First-principles data

YAgTe$_{2}$ (space group P-3m1) / HSE06 / mean atomic volume: 28.8 Å³ per atom
Ta$_{2}$NbMo$_{3}$ (space group R-3m) / r²SCAN / mean atomic volume: 17.3 Å³ per atom
Ag$_{2}$CuNi (space group Cmmm), superlattice with 1/1 periodicity / PET-OMat-S (machine-learned potential) / mean atomic volume: 14.4 Å³ per atom
SrIrO$_{3}$ (space group Cmcm) / SevenNet-l3i5 (machine-learned potential) / mean atomic volume: 12.7 Å³ per atom
LaCeAu$_{2}$Sb$_{2}$Bi$_{2}$ (space group Pmm2), superlattice with 1/1 periodicity / MACE-MPA-0 (machine-learned potential) / mean atomic volume: 26.9 Å³ per atom
Sc2Te3 (space group I41md) / SevenNet-0 (machine-learned potential) / mean atomic volume: 45.2 Å³ per atom [measured: Sc2Te3 (Fddd): volume 29.41 Å³/atom (298 K, diffraction)]
KRbInCuCl$_{6}$ (space group F-43m), superlattice with 1/1 periodicity / r²SCAN / mean atomic volume: 25.5 Å³ per atom
ordered RhAl$_{0.5}$In$_{0.5}$ (space group R-3m), superlattice with 2/2 periodicity / MACE-MPA-0 (machine-learned potential) / mean atomic volume: 15.3 Å³ per atom
Na$_{4}$SiGeO$_{6}$ (space group Cm), superlattice with 2/2 periodicity / r²SCAN / mean atomic volume: 13.2 Å³ per atom
PdCu$_{3}$ (space group I4/mmm) / MACE-MPA-0 (machine-learned potential) / mean atomic volume: 12.9 Å³ per atom [measured: PdCu3 (P4/mmm): volume 12.50 Å³/atom (diffraction)]
CoCuAuNi$_{2}$ (space group P4mm), superlattice with 1/1 periodicity / MACE-MPA-0 (machine-learned potential) / mean atomic volume: 12.7 Å³ per atom
AgAu (space group Pm-3m), 1 + 1 superlattice / r²SCAN / mean atomic volume: 17.6 Å³ per atom
CrB (space group Cmcm) / r²SCAN / mean atomic volume: 8.2 Å³ per atom [measured: volume 8.55 Å³/atom (diffraction)]
WO3 (space group P63) / r²SCAN / mean atomic volume: 12.0 Å³ per atom [measured: WO3 (P21/c): volume 13.22 Å³/atom (diffraction)]
LiYCu$_{2}$P$_{2}$ (space group P-3m1) / PET-MAD-S 1.6 (machine-learned potential) / mean atomic volume: 15.0 Å³ per atom
V$_{2}$InC (space group P6$_{3}$/mmc) / BEEF-vdW / mean atomic volume: 13.5 Å³ per atom
MoIr$_{2}$Co (space group Ama2) / PBEsol / mean atomic volume: 13.3 Å³ per atom
SmBiO$_{2}$Br$_{2}$ (space group P4mm), superlattice with 1/1 periodicity / rev-vdW-DF2 / mean atomic volume: 20.5 Å³ per atom
tin(IV) selenide (SnSe$_{2}$) (space group I-42d) / PBEsol / mean atomic volume: 30.1 Å³ per atom [measured: SnSe2 (P-3m1): volume 25.64 Å³/atom (diffraction)]
rock-salt ZrN (space group Fm-3m) / PBEsol / mean atomic volume: 11.8 Å³ per atom [measured: volume 11.99 Å³/atom (diffraction)]
La$_{2}$Ir$_{3}$NiAs$_{2}$P$_{2}$ (space group P2), superlattice with 2/2 periodicity / r²SCAN / mean atomic volume: 17.8 Å³ per atom
Nb2Mo2C3 (space group R-3m), 2 + 2 superlattice / LDA / mean atomic volume: 11.6 Å³ per atom
Ta3Nb3GaPt (space group R3), 1 + 1 superlattice / PET-OMAD-S (machine-learned potential) / mean atomic volume: 16.9 Å³ per atom
MgSiAsP (space group P-4), superlattice with 2/2 periodicity / PBEsol / mean atomic volume: 22.0 Å³ per atom
Mo$_{2}$RhCo (space group P4/mmm) / r²SCAN / mean atomic volume: 13.6 Å³ per atom
Cu$_{4}$Sn$_{2}$BiSb (space group P-6m2), superlattice with 2/2 periodicity / r²SCAN / mean atomic volume: 19.5 Å³ per atom
Co2SiGe (space group Pm), 4 + 4 superlattice / r²SCAN / mean atomic volume: 12.2 Å³ per atom
ordered Zn$_{0.5}$Cd$_{0.5}$As$_{2}$ (space group F222), superlattice with 1/1 periodicity / optB88-vdW / mean atomic volume: 24.5 Å³ per atom
MnCo$_{2}$Al$_{2}$Ga$_{2}$ (space group P4mm), superlattice with 1/1 periodicity / PBEsol / mean atomic volume: 12.9 Å³ per atom
Mg$_{2}$LaSmCu$_{4}$ (space group P-6m2), superlattice with 1/1 periodicity / PBEsol / mean atomic volume: 19.5 Å³ per atom
ordered Mg$_{0.5}$Zn$_{0.5}$Se (space group Cmmm), superlattice with 1/1 periodicity / MACE-MPA-0+D3(BJ) (machine-learned potential) / mean atomic volume: 25.6 Å³ per atom
Ti$_{2}$CdAu (space group P2$_{1}$/m), superlattice with 2/2 periodicity / r²SCAN / mean atomic volume: 17.6 Å³ per atom